Calculations on tetragonal GaAl4As2Sb3 (I-4m2, #119) ((001) in-plane biaxial strain of -1.5%) with DFT-r2SCAN yield a cell volume per atom of 26.3 A^3/atom.

With DFT-PBEsol, we obtain for CsAu2Br3 (Cmcm) (remark: doubtful) a lattice constant b of 13.06 Å.

With DFT-r2SCAN, we obtain for A-La2O3 (shear strain of +1.5% between the [1-100] and [0001] directions) a calculated minimum direct energy gap of 4.345 eV. Experiment gives La2O3 (C-form, Ia-3) an optical gap of 5.6 eV (film, onset of strong absorption, UV absorption edge).

Calculations on tetragonal Hf2Cu2PbSiAs2 (P-4m2, #115) with mBEEF yield a formation energy of -0.33 eV atom⁻¹.

Calculations on tetragonal Ba4SnBr10 (I4/m, #87) with DFT-PBEsol yield a formation energy of -2.08 eV atom⁻¹.

With AK13, we obtain for tetragonal HfO2 (uniaxially strained by -1.6% along [110]) a me* of 0.92 m_e.

Calculations on rhombohedral PAt3 (R-3, #148) ((0001) in-plane biaxial strain of -0.75%) with rev-vdW-DF2 yield a me* of 0.23 m_e.

Calculations on rhombohedral BiGa2FeO6 (R3, #146) with DFT-r2SCAN (remark: not the ground state) yield a B0 of 173 GPa.

Calculations on orthorhombic Pt2Ni3 (Immm, #71) with DFT-PBEsol (remark: doubtful) yield an electronic DOS in a window of about ±0.2 eV centered on the Fermi energy of 1.471 states/eV per atom and a largest local magnetic moment (spin contribution) of 0.676 μ_B.

Calculations on Ti8Co3Cu5 (P4mm) with DFT-HSE06 yield a calculated energy gap of 0.00 eV.

With DFT-PBEsol, we obtain for cubic MgIrRhAl (F-43m, #216) a lowest zone-center optical phonon frequency (negative if imaginary) of 175.8 cm⁻¹.

Calculations on L12 TiCo3 (uniaxially strained by +0.8% along [111]) with DFT-PBEsol yield a Fermi-surface average of vF of 2.405 10⁵ m/s, a largest local magnetic moment (spin contribution) of 1.115 μ_B, an energy difference ΔE with respect to the unstrained lattice of 0.694 meV atom⁻¹ and an axial stress under uniaxial loading (tensile positive) of 2.662 GPa.

With DFT (LDA), we obtain for tetragonal RhNi2Sn (P4/mmm, #123) (remark: doubtful: the smearing may have much effect on the result) a largest local magnetic moment (spin contribution) of 0.001 μ_B.

With DFT-PBEsol, we obtain for orthorhombic In2Te3 (Fdd2, #43) a mass density of 6.931 g/cm3, a mean nearest-neighbour distance of 2.928 Å, a lattice constant a of 13.12 Å, a lattice constant b of 13.51 Å, a lattice parameter c of 6.620 Å and a mean distance d_avg of the 6 nearest atoms from the In site of 3.045 Å. In experiments on In2Te3 (F-43m), the density is 5.8 g/cm³.

With PET-OMat-S (machine-learned potential), we obtain for orthorhombic Cu2ZnGeS4 (Ama2, #40) ((100) in-plane biaxial strain of -0.75%) a cell volume per atom of 19.3 A^3/atom.

Calculations on tetragonal RbCuMnTe2 (I-4m2, #119) (uniaxially strained by -1.2% along [001]) with MACE-MPA-0 (machine-learned potential) yield a cell volume per atom of 29.6 A^3/atom.

With SOGGA, we obtain for Ag2AuAl (P4/mmm) a formation energy of -0.09 eV atom⁻¹.

Calculations on NbMnIrAl (F-43m) with DFT (LDA) yield a cell volume per atom of 13.7 A^3/atom.

Calculations on tetragonal Mg3Lu4Al (P4/mmm, #123) with SCAN yield an electronic DOS in a window of about ±0.2 eV centered on the Fermi energy of 0.764 states/eV per atom.

With EAM (force field), we obtain for L12 TiAl3 (Pm-3m, #221) ((001) in-plane biaxial strain of +1.5%) a cell volume per atom of 16.8 A^3/atom.

Calculations on triclinic C7H5N3O6 (P-1, #2) with DFT-r2SCAN yield a calculated energy gap of 3.01 eV.

With DFT-PBEsol, we obtain for monoclinic Ti3Se4 (C2/m, #12) (P = 2 GPa) a largest Ti–ligand distance in the first coordination shell of 2.687 Å and a relative change in volume ΔV/V0 of -2.271 %.

Calculations on monoclinic Cu4ScInAl2S4Se4 (C2, #5) ((100) in-plane biaxial strain of +2%) with OFR2 yield a calculated minimum direct energy gap of 0.916 eV.

With DFT-r2SCAN, we obtain for monoclinic Ba2MoAgO6 (C2/m, #12) a lattice constant a of 10.08 Å, a lattice constant b of 5.934 Å, a lattice parameter c of 5.988 Å, a mass density of 6.610 g/cm3, a mean nearest-neighbour distance of 2.112 Å and a conventional unit cell angle β of 126.3 deg.

With optB88-vdW, we obtain for orthorhombic Mg2Sc2Pd3Pt9 (Fmm2, #42) an electronic DOS in a window of about ±0.4 eV centered on the Fermi energy of 0.780 states/eV per atom.

With DD-RSH-CAM, we obtain for monoclinic KrF3 (P2_1/c, #14) a calculated energy gap of 8.24 eV.

With DFT-r2SCAN, we obtain for rhombohedral La4Zn3 (R-3, #148) an electronic DOS in a window of about ±0.4 eV centered on the Fermi energy of 1.064 states/eV per atom, a Hill shear modulus of 14.16 GPa, a Young's modulus E in the Hill approximation of 38.31 GPa, an elastic modulus C11 of 66.79 GPa, an elastic modulus C12 of 32.65 GPa and an elastic modulus C13 of 30.01 GPa.

With HISS, we obtain for MgVF6 (C2/m) (-2% biaxial strain in the (100) plane) a magnetic moment per atom of 0.12 Bohr magnetons per atom.

Calculations on cubic AgAl (Pm-3m, #221) (lattice parameters set to AgIn values) with TPSS yield an electronic DOS in a window of about ±0.2 eV centered on the Fermi energy of 0.448 states/eV per atom and a Fermi-surface average of vF of 10.34 10⁵ m/s.

With AM05, we obtain for Mg4In3Cd (P4/mmm) a cell volume per atom of 22.2 A^3/atom.

With DFT-PBEsol, we obtain for α-Ga2O3 (R-3c, #167) a low-frequency dielectric constant of 15.0. As measured, Ga2O3 (alpha, corundum, R-3c) has a static permittivity of 18.01 (film, along c, 300 K, infrared ellipsometry with LST relation).

Calculations on triclinic As2S3 (P-1, #2) ((001) in-plane biaxial strain of +1%) with MACE-MPA-0+D3(BJ) (machine-learned potential) yield a cell volume per atom of 24.5 A^3/atom. Experimentally, unstrained As2S3 (P-1) has a volume of 24.42 Å³/atom (diffraction).